DFT results

Mn2FeNi in P4/mmm, (100) in-plane biaxial strain of +1%; PBE (remark: doubtful); density of states within about 0.2 eV of the Fermi level: 1.491 states/eV per atom; mean Fermi velocity: 2.502 10⁵ m/s; energy relative to the unstrained cell: 2.335 meV/atom; mean in-plane stress, positive in tension: 3.677 GPa
TiAlN2 in P4/mmm; PBEsol; elastic constant C13: 160.1 GPa; elastic constant C33: 464.3 GPa; elastic constant C44: 196.2 GPa; Poisson's ratio (Hill average): 0.209; longitudinal speed of sound in a polycrystal: 10.60 km/s; transverse speed of sound in a polycrystal: 6.429 km/s
Cd3B2Ge3C2 in P-6m2, pressure: 4.5 GPa; SCAN; density of states within about 0.2 eV of the Fermi level: 0.307 states/eV per atom
GeSi13 in R3m, -2% uniaxial strain along [1-100]; PBE; energy relative to the unstrained cell: 4.063 meV/atom; uniaxial stress, positive in tension: -3.147 GPa
ReIrCu2N6 in R-3, pressure: 12 GPa; LDA; density of states within about 0.2 eV of the Fermi level: 0.544 states/eV per atom
HfTaNb2C4 in Cmmm; MS2 (remark: doubtful: it includes the strain energy of another functional's geometry); formation energy: -0.71 eV/atom
Zr2CN in R-3m, (0001) in-plane biaxial strain of +1.5%; PBEsol; strain normal to the (0001) plane: -0.963 %
HfSiC2 in P63mc; LDA; hole mass (harmonic mean over directions): 0.330 m_e
PbGeO2 in P4/nmm; rev-vdW-DF2; hole mass (harmonic mean over directions): 1.492 m_e
C5Si in P3m1, (0001) in-plane biaxial strain of +1.5%; PET-OMat-S (machine-learned potential); energy relative to the unstrained cell: 7.003 meV/atom; mean in-plane stress, positive in tension: 9.991 GPa
ordered Mg0.2Hg0.8Te in I-4m2, +2.25% shear deformation between [110] and [001]; PBEsol; energy relative to the unstrained cell: 1.004 meV/atom; shear stress: 0.419 GPa
Al6P2As3Sb in Cm; PBEsol; mean distance from the Al site to its 4 nearest neighbours: 2.464 Å
CoRuAl2 in P4/mmm, -1.5% [001] uniaxial strain; MACE-MPA-0 (machine-learned potential); energy relative to the unstrained cell: 2.796 meV/atom; uniaxial stress, positive in tension: -4.864 GPa
VO2 in I4/mmm, +2% uniaxial strain along [001]; SevenNet-0 (machine-learned potential); volume: 24.8 Å³/atom; vs measured: unstrained VO2 (P21/c): volume 9.79 Å³/atom (diffraction)
HfNbO4 in P21; PET-OMat-S (machine-learned potential); lowest optical phonon at the zone centre (negative if imaginary): 123.2 cm⁻¹
Hf2Ag in I4/mmm, at 6 GPa; PBE; density of states within about 0.2 eV of the Fermi level: 0.405 states/eV per atom; mean Fermi velocity: 4.890 10⁵ m/s
wurtzite BAs in P63mc; r²SCAN (remark: without LO-TO splitting); highest zone-center phonon frequency: 710 cm-1; vs measured: BAs (zinc blende, F-43m): highest zone-centre phonon 698 cm⁻¹ (single crystal, 294 K, Raman spectroscopy)
Hf3Sn3N8 in P-6, pressure: 10 GPa; PBE; calculated band gap: 1.00 eV
Sr3AsSb in Pm-3m, pressure: 2 GPa; GW (G₀W₀@PBE); calculated smallest direct gap: 0.779 eV
MoNb5N6 in P-6m2; PBE; formation energy: -0.98 eV/atom
KNbH3 in Pm-3m, -2% biaxial strain in the (111) plane; PET-OMAD-S (machine-learned potential); lowest optical phonon at the zone centre (negative if imaginary): 71.97 cm⁻¹
Hf3ZrS3Se5 in P3m1; PBE+D3(BJ); volume: 23.2 Å³/atom
ScInN2 in R-3m, +3.6% biaxial strain in the (0001) plane, other dimensions held; PET-OMat-S (machine-learned potential); lowest optical phonon at the zone centre (negative if imaginary): 107.0 cm⁻¹
zinc-blende cadmium telluride in F-43m; PET-OMAD-S (machine-learned potential); shear modulus (Hill average): 13.58 GPa; Young's modulus (Hill average): 36.66 GPa; elastic constant C11: 51.54 GPa; elastic constant C12: 35.43 GPa; elastic constant C44: 19.25 GPa; vs measured: shear modulus 13.9 GPa (polycrystal), Young's modulus 38.4 GPa, C11 53.51 GPa (zincblende, 298 K), C12 38.3 GPa (cubic, single crystal, 77 K, ultrasonic or resonance frequency), C44 19.94 GPa (zincblende, 298 K)
GaB5N3P3 in Amm2, pressure: 1 GPa; PBE+D3(BJ); volume: 12.6 Å³/atom
TiMoN2 in P-3m1, at the lattice parameters of HfMoN2; WC (remark: doubtful); density of states within about 0.2 eV of the Fermi level: 0.296 states/eV per atom
MoCoSi in F-43m, at the lattice parameters of HfCoSi; PBE (remark: doubtful); spin polarisation near the Fermi level: 63.75 %
Mg4CdZnO6 in P2/m, at 8 GPa; SevenNet-0+D3(BJ) (machine-learned potential); volume: 9.7 Å³/atom
MgNiF4 in Cmmm; PBEsol; calculated band gap: 1.25 eV
α-gallium oxide in R-3c; PBEsol; energy relative to the C2/m structure: 8.68 meV/atom
Nb2S5 in Pmm2; PBEsol; density: 3.716 g/cm³; mean distance to the nearest neighbour: 2.330 Å; lattice constant a: 4.651 Å; lattice constant b: 8.864 Å; lattice constant c: 7.503 Å; mean distance from the S site to its first shell of neighbours: 2.385 Å
moissanite-6H (silicon carbide), initial symmetry P63mc, configuration 2; PBEsol; energy relative to the P63mc (form 1) structure: 0.18 meV/atom